1. IrCu (P-6m2): SevenNet-0 (machine-learned potential) E<sub>form</sub> 0.1 eV/atom
2. ordered Mo<sub>0.5</sub>W<sub>0.5</sub>S<sub>2</sub> (P-6m2, #187): r2SCAN+D3(BJ) E<sub>form</sub> -1.0 eV/atom
3. ZrSiGe<sub>2</sub> (R3m, #160): PET-OMat-S (machine-learned potential) E<sub>form</sub> 0.3 eV/atom
4. TaMoS<sub>4</sub> (P-6m2, #187): PBE+D3(BJ) E<sub>form</sub> -1.1 eV/atom
5. SnGe2Si3N8 (Pm): DFT (PBEsol) (remark: doubtful) E<sub>form</sub> -0.6 eV/atom
6. ordered CsCl<sub>0.5</sub>Br<sub>0.5</sub> (P4/mmm, #123): DFT (PBEsol) E<sub>form</sub> -2.0 eV/atom
7. La<sub>3</sub>Mn<sub>5</sub>ZrO<sub>14</sub> (P321, #150): PBE+U E<sub>form</sub> -2.7 eV/atom
8. SnBiGaTe<sub>4</sub> (R3m, #160): rev-vdW-DF2 E<sub>form</sub> -0.2 eV/atom
9. MgGeSi<sub>2</sub>N<sub>4</sub> (I-4, #82): vdW-DF E<sub>form</sub> -0.8 eV/atom
10. CdAl (Fd-3m, #227): DFT (LDA) E<sub>form</sub> 0.2 eV/atom
11. bismuth monoselenide (P6<sub>3</sub>mc, #186): MACE-MPA-0 (machine-learned potential) (remark: doubtful: it includes the strain energy of another functional's geometry) E<sub>form</sub> 0.0 eV/atom [expt.: BiSe (P-3m1): formation enthalpy = -46.1 kJ/mol (298.15 K)]
12. BaSb2 (Cmmm): DFT (LDA) (remark: doubtful: it includes the strain energy of another functional's geometry) E<sub>form</sub> -0.7 eV/atom
13. Pb<sub>2</sub>RuTiO<sub>6</sub> (I4/m, #87): DFT (PBE) (remark: doubtful: it includes the strain energy of another functional's geometry) E<sub>form</sub> -1.6 eV/atom
14. In<sub>8</sub>Te<sub>2</sub>Se<sub>3</sub>S<sub>3</sub> (P3m1, #156): PET-OMat-S+D3(BJ) (machine-learned potential) E<sub>form</sub> -0.5 eV/atom
15. Sn<sub>3</sub>HfO<sub>8</sub> (R-3, #148): DFT (PBE) E<sub>form</sub> -2.0 eV/atom
16. Ge<sub>2</sub>SbScSe<sub>5</sub> (P3m1, #156): vdW-DF-C09 E<sub>form</sub> -0.7 eV/atom
17. Fe9PtPd2 (Cmmm): PET-OMat-S (machine-learned potential) E<sub>form</sub> 0.0 eV/atom
18. CuSn4 (Ccce): DFT (PBE) (remark: doubtful: it includes the strain energy of another functional's geometry) E<sub>form</sub> 0.0 eV/atom
19. TaMoN<sub>2</sub> (P-3m1, #164): LAK (remark: doubtful: it includes the strain energy of another functional's geometry) E<sub>form</sub> -0.6 eV/atom
20. Sn<sub>3</sub>ZrPtS<sub>7</sub> (I4mm, #107): PW91 (remark: doubtful: it includes the strain energy of another functional's geometry) E<sub>form</sub> -0.4 eV/atom
21. HfTaNbN<sub>3</sub> (Imm2, #44): PET-OMat-S (machine-learned potential) E<sub>form</sub> -1.3 eV/atom
22. cubic perovskite SRO: DFT (PBE) E<sub>form</sub> -1.7 eV/atom
23. CoPt₂RuSi₈ (P2/m): DFT (PBE) (remark: doubtful: it includes the strain energy of another functional's geometry) E<sub>form</sub> -0.4 eV/atom
24. KSr2AsBr2 (P-6m2): SCAN E<sub>form</sub> -1.8 eV/atom
25. Ti<sub>4</sub>VN<sub>5</sub> (R-3m, #166): SCAN (remark: doubtful: it includes the strain energy of another functional's geometry) E<sub>form</sub> -1.8 eV/atom
26. KErMnO4 (P4/nmm): PBE+U E<sub>form</sub> -2.6 eV/atom
27. manganese telluride (Fm-3m, #225): DFT (PBEsol) (remark: not the ground state) E<sub>form</sub> 0.1 eV/atom [expt.: MnTe (P63/mmc): formation enthalpy = -0.5768 eV/atom (powder, 298 K, calorimetry)]
28. HfZrTa2Si4 (Pmm2): DFT (r2SCAN) E<sub>form</sub> -0.4 eV/atom
29. KFe<sub>2</sub>Sb<sub>2</sub> (I4/mmm, #139): DFT (PBE) (remark: doubtful: it includes the strain energy of another functional's geometry) E<sub>form</sub> 0.0 eV/atom
30. Mn<sub>2</sub>RhGa (P4/mmm, #123): PET-OMat-S (machine-learned potential) E<sub>form</sub> -0.2 eV/atom
31. MgLiN (F-43m, #216): PET-OMat-S (machine-learned potential) E<sub>form</sub> -0.7 eV/atom
32. ordered Ge<sub>0.75</sub>Sn<sub>0.25</sub> (P-4m2, #115): DFT (r2SCAN) E<sub>form</sub> 0.0 eV/atom